{"formula": "zincite (zinc oxide)", "case": "uniaxially strained by -1% along [0001]", "xc": "PET-OMAD-S (machine-learned potential)", "mean atomic volume [Å³ per atom]": 11.8, "measured": "unstrained ZnO (P63mc): volume = 11.90 Å³/atom (293 K, diffraction)"}
{"formula": "NaBiO2", "sg": "C2/c", "case": "uniaxially strained by +0.75% along [001]", "xc": "HSE06@PBE", "theoretical lowest direct band-gap energy E_dir [eV]": 1.938}
{"formula": "B6N5Sb", "sg": "R32", "xc": "GFN1-xTB (tight binding)", "remark": "doubtful: it relaxed to a cell whose proportions differ from the given one's by over 8%", "theoretical lowest direct band-gap energy E_dir [eV]": 0.879}
{"formula": "AlBNP", "sg": "P3m1", "case": "-3% biaxial strain in (0001), no Poisson relaxation", "xc": "GW (G₀W₀@PBEsol)", "theoretical lowest direct band-gap energy E_dir [eV]": 2.387}
{"formula": "gallium selenide (GaSe)", "case": "two-dimensional structure, biaxially strained in plane by +1.2%", "xc": "HSE06@PBE", "ionisation energy [eV]": 6.23}
{"formula": "rhombohedral antimony", "xc": "PBE+D3(BJ)", "mean atomic volume [Å³ per atom]": 29.8, "measured": "volume = 30.20 Å³/atom (diffraction)"}
{"formula": "orthorhombic NiGe", "sg": "Pnma", "case": "+3% biaxial strain in the (001) plane", "xc": "vdW-DF-C09", "mean atomic volume [Å³ per atom]": 13.7, "measured": "unstrained NiGe (Pnma): volume = 13.40 Å³/atom (diffraction)"}
{"formula": "NbSn3S8", "sg": "Cmmm", "case": "1.5 GPa", "xc": "PET-OMat-S (machine-learned potential)", "mean atomic volume [Å³ per atom]": 22.2}